First-principles data

InGaAl2N4(100) slab in I-4, 4.5 Å film | PBE0@PBE | calculated smallest direct gap 2.539 eV
HfO2 (hafnium oxide), (001) thin film, about 10 Å thick | HSE06@PBE | calculated smallest direct gap 5.609 eV
HfS3 (hafnium trisulfide) in P21/m, two-dimensional crystal, 2 layers | PBE0@PBE | calculated smallest direct gap 2.742 eV [measured: HfS3 (monoclinic ZrSe3-type, P21/m): smallest direct gap = 2.3 eV (nanostructure, UV-vis-NIR absorption)]
In2AlP2As(11-20) slab in P3m1, 6.2 Å film | PBE0@PBE | calculated smallest direct gap 2.160 eV
black arsenic, two-dimensional crystal, 3 layers | r2SCAN+rVV10 | calculated smallest direct gap 0.387 eV [measured: bulk As (black arsenic, Cmce): band gap = 0.3 eV (direct, bulk)]
LiLaTiO4 in P4/nmm | PBEsol+U | calculated smallest direct gap 2.935 eV
lonsdaleite-type tin(0001) slab, 15.2 Å film, hydrogen-capped | DFT-PBEsol (remark: doubtful: the gap is so narrow that the bands may be crossed or inverted) | calculated smallest direct gap 0.041 eV [measured: bulk Sn (α (gray tin), Fd-3m): band gap = 0.0 eV (zero-gap)]
AlTaO4 (aluminum tantalate) in Pbcn, (010) slab, 11.3 Å film | DFT-PBEsol | calculated smallest direct gap 3.426 eV
Rb2KScH6 in Fm-3m | HSE03 | calculated smallest direct gap 4.085 eV
Na2Be2O3 in P21/c | HSE06@PBE | calculated smallest direct gap 6.230 eV
ordered Mg0.8Cd0.2O(010) slab in Immm, 8.8 Å film | DFT-HSE06 | calculated smallest direct gap 3.511 eV
Zn2PI in R3m, two-dimensional crystal, 4 layers | rev-vdW-DF2 (remark: doubtful: the result may have an error that comes from the set-up or the analysis) | calculated smallest direct gap 0.777 eV
MgTe (magnesium telluride), (11-20) thin film, about 9 Å thick | DFT-HSE06 | calculated smallest direct gap 3.515 eV
Sn2PtS3Se3 in Cm, two-dimensional crystal, 1 layer | HSE06@PBE | calculated smallest direct gap 1.905 eV
NaLuS2 (sodium lutetium sulfide) in R-3m, (11-20) slab, 5.8 Å film | DFT-r2SCAN | calculated smallest direct gap 2.179 eV
Ru2Sb2TeS in P21 | LAK | calculated smallest direct gap 1.078 eV
CsO3Cl(100) slab in Pmn21, 13.1 Å film | HSE06@PBE | calculated smallest direct gap 6.772 eV
RbAsF6 in R-3 | DFT-PBEsol | calculated smallest direct gap 5.176 eV
sodium sulfate-V | HSE06@PBE | calculated smallest direct gap 7.422 eV
argutite (germanium dioxide), (100) slab, 9.0 Å film | PBE+D3(BJ) | calculated smallest direct gap 1.766 eV [measured: bulk GeO2 (rutile, P42/mnm): band gap = 4.6 eV]
CdZn2SSe2 in Cm | DFT (LDA) | calculated smallest direct gap 0.738 eV
NaO3Cl(001) slab in P21/m, 6.2 Å film | HSE06@PBE | calculated smallest direct gap 7.185 eV
ordered Hf0.5Zr0.5O2 in P21/m | DFT-PBEsol | calculated smallest direct gap 4.330 eV
SiH in P-3m1, two-dimensional crystal, 3 layers | rev-vdW-DF2 | calculated smallest direct gap 2.181 eV